AcNiSb (P6<sub>3</sub>/mmc) was studied in r²SCAN, where its V/N equals 26 A^3/atom. bulk Janus 2H-MoSeS was studied in r²SCAN+rVV10, where its energy above the convex hull of competing phases equals 6 meV/atom. Within PBEsol, LiV<sub>3</sub>Au<sub>2</sub>H<sub>4</sub> (P4/mmm) is found to have a lowest optical phonon frequency at Γ of 62 cm-1, a maximum zone-center phonon frequency without the nonanalytic correction of 1457 cm-1 and a vibrational frequency of hydrogen moving in phase with its own copies of 1342 cm-1. ordered Na<sub>0.5</sub>Li<sub>0.5</sub>AlTe<sub>2</sub> (I-4) was studied in HSE06, where its computed minimum direct band gap equals 3.26 eV. BaMg2As2 (I4/mmm) was studied in r²SCAN, where its formation enthalpy equals -1.1 eV per atom. TlTaCl<sub>6</sub> (C2/c) was studied in r²SCAN+rVV10, where its mass density equals 4.81 g/cm^3, its energy above the convex hull of competing phases equals -53 meV/atom and its cohesive energy equals 3.92 eV per atom. NaLaRhH<sub>6</sub> (P4<sub>2</sub>/mmc) was studied in r²SCAN+rVV10, where its total magnetic moment per atom equals 0.0 μ_B/atom. Within an independent-particle absorption spectrum (r²SCAN, shifted to HSE06's gap), CdTc<sub>2</sub>O<sub>6</sub>S<sub>2</sub> (P-3m1) is found to have an optical birefringence at 589 nm of 0.781, a real part of the complex refractive index at 589 nm of 2.44 and a computed offset of the absorption edge above E<sub>g</sub> of 0.12 eV. Ti2Os (P-3m1) was studied in r²SCAN, from the Fermi surface, where its mean free-carrier plasma frequency ω<sub>pl</sub> equals 3.96 eV. Within PBEsol, Sr<sub>2</sub>Tl<sub>3</sub>Pb<sub>3</sub> (P-6m2) is found to have a formation enthalpy of -0.3 eV per atom. RbAuO<sub>2</sub> (Cmcm) was studied in r²SCANh, where its V/N equals 21 A^3/atom. Experimentally, RbAuO2 (Cmcm) has a volume of 20.89 Å³/atom (diffraction). Within r²SCAN+rVV10, CaTiN<sub>2</sub> (P6<sub>3</sub>/mmc) is found to have a conduction-band density of states effective mass of 0.96 m_e, a lightest principal electron mass of 0.31 m_e, an electron effective mass in the heaviest direction of 0.43 m_e, an energy of the next band above the CBM at the same k-point, relative to the CBM of 1.25 eV, a hole density-of-states effective mass of 2.91 m_e and a minimum eigenvalue of the hole effective-mass tensor of 0.31 m_e. Within r²SCAN, Y5In3 (P63/mcm) (wavelength: 633, thickness: 10) is found to have a chroma of 13, a solar-weighted absorptance of a planar surface of 48 %, a luminous transmittance in daylight (10 nm film) of 37 %, a hyperbolic window width ΔE of 0.00 eV and a difference in %R between polarizations (λ = 633 nm) of 8 points. Within linear response in r²SCAN, RaBaPt (R3m) is found to have an EPC constant λ calculated with r2SCAN of 0.14. Zr4CuP (I422) was studied in r²SCAN, where its mass density equals 6.76 g/cm^3, its cohesive energy equals 5.68 eV per atom and its D(E<sub>F</sub>) equals 0.901 per eV per atom. RbTl<sub>3</sub>(TeO<sub>3</sub>)<sub>2</sub> (P2<sub>1</sub>) was studied in r²SCAN+rVV10, where its formation enthalpy equals -1.2 eV per atom.